crystal, space group, system, experimental value, method, result
In2AlP2As, "P-3m1, no. 164", -, -, DFT-LDA, density of states within about 0.4 eV of the Fermi level 0.402 states/eV per atom
Ag2ZnSiSO3, Pc, -, -, DFT (PBEsol), calculated band gap 0.72 eV
(001) B20 rhodium monogermanide surface, -, t_film = 9.7 Å, -, DFT (PBEsol), mean distance to the nearest neighbour 2.481 Å; distance between the film's outermost nuclei 7.942 Å; shortest distance between two atoms 2.451 Å
IrNiSi2, "Pmn21, no. 31", "Pt_{Ni}, 25% Pt-doped", -, DFT-LDA, density of states within about 0.4 eV of the Fermi level 0.216 states/eV per atom
GaSe (gallium monoselenide), "P63/mmc, no. 194", "(10-10) face, t_film = 13.0 Å", GaSe (P-6m2): work function 5.2 eV (ultraviolet photoemission in ultrahigh vacuum), DFT (PBE), work function 4.82 eV
Hg (quicksilver), "P6/mmm, no. 191", -, -, DFT-LDA, density of states within about 0.4 eV of the Fermi level 0.256 states/eV per atom
HfZrC, Pmn21, "(100) surface, 8.3 Å film", -, DFT-LDA, density of states within about 0.2 eV of the Fermi level 0.667 states/eV per atom
(11-20) TaNbC2 surface, "P-6m2, no. 187", t_film = 9.2 Å, -, RPBE, work function 3.84 eV